DFT results

When La3GaTe6 (space group Cmc21) is calculated with hybrid DFT (HSE06), the theoretical minimum direct band gap is 1.67 eV.
When orthorhombic Au2Se4SiSr (space group I222, #23) is calculated with hybrid DFT (HSE06), the theoretical minimum direct band gap is 1.73 eV.
When AgAlSe2 (I-42d) is measured, the band gap is 2.55 eV and the density is 5.07 g/cm³ (chalcopyrite, X-ray). We ran hybrid DFT (HSE06) on chalcopyrite silver aluminum diselenide (space group I-42d, #122) and found that its theoretical minimum direct band gap is 2.30 eV, its ρ_calc is 4.90 g/cm^3 and its energy relative to the most stable decomposition products is -75 meV/atom.
We ran hybrid DFT (HSE06) on rhombohedral tin hypothiodiphosphate (space group R-3, #148) and found that its theoretical minimum direct band gap is 2.38 eV.